Computed values

compound  space group  case  functional  remark  atomic volume [Å³ per atom]  observed
AuAgCa₂P₂  P6̄m2  -  DFT (PBE)  -  21  -
Ge3Sn  R3m  -  r2SCAN meta-GGA  -  26  -
orthorhombic CrVO4  Cmcm  -  DFT (PBEsol)  not the ground state  11  volume = 11.38 Å³/atom (diffraction)
pyrite-type PtP₂  Pa3̄  -  DFT (PBEsol)  -  15  volume = 15.40 Å³/atom (diffraction)
fcc Ni  -  under biaxial strain of +0.75% in the (111) plane  MACE-MPA-0 (machine-learned potential)  -  11  unstrained Ni (Fm-3m): volume = 10.94 Å³/atom (293 K, diffraction)
Pb₃Si₅  Amm2  -  AM05  -  27  -
BaSrHf2O6  P4/mmm  -1% uniaxial strain along [110]  PET-OMat-S (machine-learned potential)  doubtful: the cells may differ in a second way, such as a distortion that only some of them made, so their differences needn't come from the stated change  14  -
zinc-blende GaAs  F4̄3m  -  DFT (PBE)  -  24  volume = 22.59 Å³/atom (diffraction)
Sn₃Hf₂O₁₀  R3̄m  -  RPBE  -  12  -
NiPdCoMn  Pmmm  under biaxial strain of -0.5% in the (001) plane  DFT (PBEsol)  -  12  -
HfC  P6₃/mmc  starting prototype: wurtzite  DFT (PBEsol)  -  14  -
PtZnSr₃O₆  R3̄c  -  MACE-MPA-0 (machine-learned potential)  -  14  volume = 13.65 Å³/atom (293 K, diffraction)
RuWCN  P-6m2  -  DFT (PBEsol)  -  10  -
AlNa₃P₂  C2/c  under biaxial strain of -3% in the (001) plane  PET-OMat-S+D3(BJ) (machine-learned potential)  -  20  unstrained AlNa3P2 (Ibam): volume = 22.63 Å³/atom (diffraction)
Ba2ZrSnO6  Fm-3m  -  rigid-ion Morse (force field)  -  14  -
PAsO₄  Pnma  -  r2SCAN+rVV10  -  12  volume = 12.71 Å³/atom (diffraction)
wurtzite CuCl  P6₃mc  under biaxial strain of -3% in the (0001) plane  DFT-LDA  -  18  unstrained CuCl (P63mc): volume = 21.25 Å³/atom (diffraction)
high-temperature clinoenstatite (MgSiO₃)  C2/c  under biaxial strain of -3% in the (001) plane  PW91  -  11  unstrained MgSiO3 (Pbca): volume = 10.43 Å³/atom (diffraction)
CoFePb₂O₆  Fm3̄m  at 12 GPa  PET-OMat-S (machine-learned potential)  -  11  -
Si₃GeO₈  Pmmm  ε_[100] = +0.5%, uniaxial  PET-OMat-S (machine-learned potential)  -  8  -
Ta₆VK₂O₁₈  C2/m  -  PBE+U  -  15  -
Fe₂BiAlO₆  R3  -  CHGNet 0.3.0 (machine-learned potential)  -  11  -
Sn₄Ni₃  C2/m  under biaxial strain of +0.5% in the (001) plane  DFT (PBE)  -  18  unstrained Sn4Ni3 (C2/m): volume = 17.86 Å³/atom (diffraction)
rutile VO2  P42/mnm  +1.2% uniaxial strain along [001]  DFT (PBEsol)  -  10  unstrained VO2 (P42/mnm): volume = 9.77 Å³/atom (diffraction)
NiAs-type CoAs  -  -  DFT (PBEsol)  -  13  CoAs (Cmcm): volume = 13.43 Å³/atom (diffraction)
Be₄Te₃Se  P4̄3m  -  DFT (PBEsol)  -  21  -
V₂Cs₂Sb₂O₇  P3̄m1  -  PBE+U  -  23  -
Ni₄Re  I4/m  -  DFT (PBE)  -  12  -
Ni₇Cu  Fm3̄m  -  MACE-MPA-0 (machine-learned potential)  -  11  -
Sn₈AuPd  C222  under biaxial strain of +2% in the (001) plane  DFT (PBE)  -  27  -
PdGe  P63/mmc  -  PET-MAD-S 1.6 (machine-learned potential)  -  20  PdGe (Pnma): volume = 15.75 Å³/atom (diffraction)
MoW₂  P3̄m1  under biaxial strain of +1.5% in the (0001) plane  EAM (force field)  -  16  -